DFT results

* YFe4Ge2 (Pnnm), (120) surface: r²SCAN γ_surf 1.68 J m-2
* Ba₂BeP₂ (Ibam), (010) face: r²SCAN γ_surf 0.33 J m-2
* TiFe₅ (Cmmm), (331) face: r²SCAN E_vac − EF 3.92 eV
* La₃In₄Ge (I4/mcm): r2SCAN+rVV10 enthalpy of formation -0.74 eV per atom
* 9R-BaMnO₃ (R3̄m), (101̄1) face: r2SCAN+U (remark: with the NH3 split) NH₃ adsorption energy (ΔE_ads) at a cationic metal or metalloid center -0.98 eV, adsorption energy difference (H₂O minus NH₃) at a metal or metalloid cation site -0.04 eV
* ScGaO₃ (Pm3̄m): HSE06 calculated band-gap energy 2.70 eV
* Zn₂AsN₃ (Cmc2₁): r²SCAN volume per atom 11.5 Å³ per atom
* AcAlO₃ (Pm3̄m): derived from a search for surface states (r2SCAN) (remark: may differ on a face or cut of like energy) surface-to-bulk band gap ratio (semilocal DFT) 98 %
* Ti₂MoIn (P4/mmm): r²SCAN enthalpy of formation -0.29 eV per atom
* BeCdGe2P4 (I-4), (100) surface: the study of adsorption in HSE06+D4 (starting from r2SCAN's structures) ΔE_O* (HSE06+D4) -0.57 eV, ΔE_S* (HSE06+D4) -1.32 eV, ΔE_O* − ΔE_S* at the HSE06-D4 level 0.75 eV
* TmNiSb (F4̄3m): r2SCAN+rVV10 (remark: 4f moments left out) total magnetic moment per atom 0.00 μB/atom
* CsNiCl3-type CsCdBr₃: HSE06 calculated smallest valence-to-conduction band separation at the same k-point 4.12 eV [measured: optical gap = 4.1 eV (experimental value quoted from earlier work)]
* Sc4TiN5 (I4/mmm): r2SCAN+rVV10 bulk modulus K 230 GPa
* Y₃CoAl₃ (Imm2): r²SCAN calculated band-gap energy 0.00 eV
* Mg3SbN (Pm-3m): HSE06 with spin-orbit coupling where it matters, averaged at 300 K, over all directions HSE06 mean hole effective mass mh* 0.34 m_0
* Zr₅C₃As₂ (R3̄m), (011̄8) face: r²SCAN E_vac − EF 3.32 eV